Simulation summary

19H-CSi by mBJ → computed E$_{g}$^dir 4.096 eV [lab value: CSi (3C, F-43m): smallest direct gap 6.0 eV (298 K)]
ordered MgSn$_{0.5}$Si$_{0.5}$N$_{2}$ (No. 82), uniaxially strained by +1.6% along [001] by HSE06@PBE → computed E$_{g}$^dir 3.461 eV
chalcopyrite MgN$_{2}$Si by DFT-PBEsol → computed E$_{g}$^dir 3.560 eV [lab value: MgN2Si (Pna21): smallest direct gap 6.35 eV (film, optical transmittance)]
ordered WS$_{1.5}$Se$_{0.5}$, free-standing 2D crystal by GFN1-xTB (tight binding) → computed E$_{g}$^dir 2.141 eV
ordered Ge$_{0.25}$Si$_{0.75}$O$_{2}$ (No. 65) by DFT-PBEsol → computed E$_{g}$^dir 3.851 eV
cubic perovskite O$_{3}$SrTi, +2.4% (110) biaxial strain, out-of-plane dimension fixed by PBE0 → computed E$_{g}$^dir 4.233 eV [lab value: unstrained O3SrTi (cubic perovskite, Pm-3m): smallest direct gap 3.75 eV]
ordered W$_{0.5}$Mo$_{0.5}$S$_{2}$, free-standing 2D crystal, uniaxial ε = -0.75% along the shortest lattice translation by GFN1-xTB (tight binding) → computed E$_{g}$^dir 1.800 eV
4H-ZnS (P63mc), +3.6% biaxial strain in the (0001) plane by HSE06@PBE → computed E$_{g}$^dir 2.801 eV [lab value: unstrained ZnS (4H, P63mc): band gap 3.85 eV]
ordered Ga$_{0.5}$Al$_{0.5}$Sb (No. 160) by GW (G0W0@PBE) → computed E$_{g}$^dir 0.639 eV
zinc-blende CSn by GW (G0W0@PBE) → computed E$_{g}$^dir 1.330 eV
AgBrClNa (No. 160), biaxially strained by -1.5% in the (0001) plane by MS2 → computed E$_{g}$^dir 2.797 eV
F$_{4}$GeMg (No. 31) by GLLB-SC → computed E$_{g}$^dir 6.930 eV
Ge2As2Te5 (P-3m1) by DFT (LDA) → computed E$_{g}$^dir 0.218 eV
CdZnTe2 (P3m1), +1.6% biaxial strain in the (0001) plane by HSE06@PBE → computed E$_{g}$^dir 1.645 eV
BaBiNaO$_{6}$Ti (No. 216), pressure: 12 GPa by r2SCAN0 → computed E$_{g}$^dir 3.892 eV
NaO$_{2}$Y (No. 166) by DFT-PBE → computed E$_{g}$^dir 4.253 eV
TeZn (No. 181) by DFT (r2SCAN) → computed E$_{g}$^dir 1.042 eV [lab value: TeZn (cubic, F-43m): band gap 2.26 eV (300 K)]
Ag$_{7}$CuO$_{4}$ (No. 166) by DFT-PBEsol (remark: doubtful: the gap is so narrow that the bands may be crossed or inverted) → computed E$_{g}$^dir 0.038 eV
ferroelectric LiO$_{3}$Ta (No. 161) by r2SCAN0 → computed E$_{g}$^dir 6.388 eV [lab value: smallest direct gap 4.9 eV (298 K)]
F$_{3}$Lu (No. 164), uniaxially strained by -3.6% along [0001] by DFT (LDA) → computed E$_{g}$^dir 6.289 eV
As$_{2}$Ba$_{2}$Ca (No. 36), biaxially strained by +2.4% in the (001) plane by GLLB-SC → computed E$_{g}$^dir 2.310 eV
hexagonal BN, pressure: 1.5 GPa by WC → computed E$_{g}$^dir 3.362 eV [lab value: BN (hexagonal (h-BN), P63/mmc): smallest direct gap 6.4 eV (film, 300 K, photocurrent spectroscopy)]
ZrSiO4 (Cmmm) by HSEsol → computed E$_{g}$^dir 3.010 eV
CdPbSSe (No. 160), biaxially strained by -1% in the (10$\bar{1}$0) plane by HSE06@PBE → computed E$_{g}$^dir 1.386 eV